[WC] Na2CuCl3 (No. 164), under 6 GPa pressure: atomic volume = 17.5 Å³ per atom
[PET-OMAD-S (machine-learned potential)] ordered Sn3.5Ge1.5C2 (No. 160), under 3 GPa pressure (remark: doubtful: it relaxed to a cell whose proportions differ from the given one's by over 8%): atomic volume = 19.7 Å³ per atom
[PET-OMat-S (machine-learned potential)] SrPdZnGe2 (No. 119), +1.5% axial strain in the [100] direction: atomic volume = 20.5 Å³ per atom
[DFT-LDA] AgSb2Au (No. 65), under 1.5 GPa pressure: atomic volume = 21.2 Å³ per atom
[DFT-LDA] ordered Ba0.5Ca0.5WO4 (No. 82), biaxial ε_∥ = -1%, (001) plane: atomic volume = 14.0 Å³ per atom
[r2SCAN+rVV10] α-cristobalite SiO2 (No. 92): atomic volume = 13.5 Å³ per atom; vs lab value: volume 14.27 Å³/atom (diffraction)
[CHGNet 0.3.0+D3(BJ) (machine-learned potential)] monoclinic GaAlO3 (No. 12), -1.6% axial strain in the [100] direction: atomic volume = 10.1 Å³ per atom
[DFT (PBE)] KSn4P3O12 (R3c), -1.2% biaxial strain in the (0001) plane: atomic volume = 18.2 Å³ per atom; vs lab value: unstrained KSn4P3O12 (R3c): volume 16.74 Å³/atom (293 K, diffraction)
[DFT (PBE)] In2GaAs3 (P63mc): atomic volume = 27.7 Å³ per atom
[r2SCAN+D3(BJ)] GeC (No. 194): atomic volume = 16.2 Å³ per atom
[MACE-MPA-0 (machine-learned potential)] NiCu3 (No. 12), biaxial ε_∥ = +0.75%, (001) plane: atomic volume = 11.8 Å³ per atom
[DFT (PBE)] Lu2Ge2O5 (No. 164), under 3 GPa pressure (remark: doubtful): atomic volume = 13.9 Å³ per atom
[DFT (PBEsol)] SnBi2Te4 (No. 119): atomic volume = 34.2 Å³ per atom
[DFT-LDA] Sn2SSe (Amm2), at 1 GPa: atomic volume = 23.6 Å³ per atom
[MACE-MPA-0 (machine-learned potential)] InGaAlSb3 (No. 156): atomic volume = 31.9 Å³ per atom
[DFT (PBEsol)] TiRu2Ir (No. 123): atomic volume = 14.1 Å³ per atom
[SevenNet-0 (machine-learned potential)] berlinite-type GaPO4: atomic volume = 13.7 Å³ per atom; vs lab value: volume 12.60 Å³/atom (173 K, diffraction)
[DFT (PBEsol)] LiZrPt2 (No. 225), under 2 GPa pressure: atomic volume = 15.8 Å³ per atom
[DFT (PBE)] Y6Ni16Si7 (Fm-3m): atomic volume = 14.0 Å³ per atom
[DFT (PBEsol)] ordered Al0.8Ga0.2N (No. 166): atomic volume = 8.5 Å³ per atom
[CHGNet 0.3.0 (machine-learned potential)] Rb2TlScBr6 (No. 225), under 8 GPa pressure: atomic volume = 30.0 Å³ per atom
[PET-MAD-S 1.6 (machine-learned potential)] ordered Ba0.5Sr0.5ZrS3 (No. 187), under 1 GPa pressure: atomic volume = 24.6 Å³ per atom
[r2SCAN meta-GGA] zinc-blende HfC (No. 216): atomic volume = 15.9 Å³ per atom
[PET-OMAD-S (machine-learned potential)] Ir2GaPb (No. 187): atomic volume = 18.5 Å³ per atom